With HSE06, we obtain for SrYAgSe3 (#63) (remark: doubtful: it includes the strain energy of another functional's geometry) a formation energy of -1.7 eV atom⁻¹.
With sX-LDA, we obtain for Mg2InSbO6 (#146) a calculated minimum direct band gap of 3.950 eV and a median optical transition energy of 10.78 eV.
With r²SCAN, we obtain for HfTi7N8O4 (#44) (remark: doubtful) a hole effective mass (harmonic mean over directions) of 0.640 m0.
With PET-OMat-S (machine-learned potential), we obtain for Y4SiSe3 (I4/mmm) a bulk modulus K of 72 GPa.
With PBEsol+DMFT, we obtain for FeCo3Pt (#11) (at a pressure of 8 GPa) a calculated band-gap energy of 0.0 eV.
Calculations on V2Cu3Ni3 (#47) with PBEsol+SOC yield a near-Fermi-level density of states (DOS, window half-width ≈ 0.2 eV) of 1.276 states/eV per atom, a largest single-site spin moment (m_max) of 1.594 μB and a largest magnitude of the atomic orbital moment μL of 0.020 μB.
Calculations on rhombohedral BaBiO3 (R-3) (-3% uniaxial strain along [0001], other dimensions held) with HSE06 yield an average nearest-neighbor distance of 2.234 angstrom, a d_min(Bi–first shell) of 2.096 angstrom and a longest Bi–neighbour distance in the first coordination sphere of 2.285 angstrom.
With PBEsol, we obtain for TiCo4Ni (F-43m) a bulk modulus K of 200 GPa.
Calculations on IrPd3 (#221) with HSE12s yield a calculated band-gap energy of 0.0 eV.
With HSE06, we obtain for SrAg2SiO3Se (#1) (remark: doubtful) a formation energy of -1.7 eV atom⁻¹.
Calculations on Au6Sn5 (#15) ((001)-plane biaxial strain: +1.5%) with r²SCAN yield an a-axis lattice constant of 12.33 angstrom, a lattice parameter b of 7.815 angstrom, a c lattice constant of 10.41 angstrom, a D_calc of 11.83 g/cc, an average nearest-neighbor distance of 2.802 angstrom and a d_min(Sn–first shell) of 2.766 angstrom.
Calculations on PtI2Br (#15) ((001) biaxial strain, ε∥ = +2%, ε⊥ = 0) with r²SCAN yield an energy difference ΔE with respect to the unstrained lattice of 1.958 meV atom⁻¹ and an average in-plane stress (tensile positive) of 0.473 GPa.
With r²SCAN, we obtain for Zr6Zn7 (#166) a C33 of 184.4 GPa, a C44 of 55.62 GPa, a polycrystalline Poisson's ratio ν (Hill average) of 0.276, a vL (polycrystal) of 5.040 km/s, a polycrystalline transverse sound velocity of 2.805 km/s and an elastic Debye temperature θD of 356.9 K.
With PBEsol, we obtain for ScSiGe (#63) an atomic volume of 17 Å^3/atom.
With DD-RSH-CAM+SOC, we obtain for C2H18ZnN2O12S2 (#2) (at a pressure of 1 GPa) a calculated minimum direct band gap of 10.57 eV.
Calculations on Ta2WMoSe8 (#187) (uniaxial ε_[11-20] = +1.6%, ε⊥ = 0) with r2SCAN+D3(BJ) yield an average nearest-neighbor distance of 2.559 angstrom, a d_min(Ta–first shell) of 2.575 angstrom and a longest Ta–neighbour distance in the first coordination sphere of 2.587 angstrom.
With rev-vdW-DF2, we obtain for Ge4SiC5 (#160) (at a pressure of 2 GPa) a near-Fermi-level density of states (DOS, window half-width ≈ 0.2 eV) of 0.160 states/eV per atom.
With r²SCAN, we obtain for Cu2AsCl (#156) an a-axis lattice constant of 3.388 angstrom, a c lattice constant of 6.878 angstrom, a D_calc of 5.766 g/cc, an average nearest-neighbor distance of 2.368 angstrom, a d_min(Cl–first shell) of 2.258 angstrom and a longest Cl–neighbour distance in the first coordination sphere of 2.511 angstrom.
Calculations on Zn3Y2O6 (R3m) with r²SCAN yield an atomic volume of 14 Å^3/atom.
Calculations on calcium ferrite-type CaAl2O4 ((001)-plane biaxial strain: -1.5%) with r²SCAN yield an a-axis lattice constant of 8.781 angstrom, a lattice parameter b of 2.825 angstrom, a c lattice constant of 10.42 angstrom, a D_calc of 4.061 g/cc, an average nearest-neighbor distance of 1.966 angstrom and a d_min(O–first shell) of 1.903 angstrom. In the lab, CaAl2O4 (Pnma) shows a = 8.92, b = 2.871, c = 10.316 Å (powder, X-ray diffraction, on the paper's own axes). In the lab, unstrained CaAl2O4 (monoclinic, P21/c) shows a density of 2.89 g/cm³.
With HSE12, we obtain for CaCuO2 (Cmmm) (at 4 GPa) (remark: doubtful) a calculated band-gap energy of 0.2 eV. In experiments on CaCuO2 (P4/mmm) at ambient pressure, the band gap is 1.5 eV.
With PBEsol, we obtain for HfSn3O8 (Cmmm) (-2.25% biaxial strain in the (100) plane, other dimensions held) a minimum optical phonon frequency ω_min at the Γ point (imaginary modes negative) of 51.69 cm^-1, a mean high-frequency relative permittivity of 4.345 and an orientationally averaged refractive index in the long-wavelength limit of 2.085.
Calculations on Pt3AgZn2 (#123) with WC yield a reflectance (589 nm) of 57.41 %, a 589 nm refractive index of 2.666, an extinction coefficient at 589 nm of 3.406, a 193 nm refractive index of 1.686 and an extinction coefficient at 193 nm of 1.655.
Calculations on Sc2V2AsP3O16 (#8) (ferromagnetic (001) sheets with alternating magnetization) with PBEsol yield a largest single-site spin moment (m_max) of 1.431 μB and an energy relative to the ferromagnetically initialized configuration of -9.06 meV per V atom.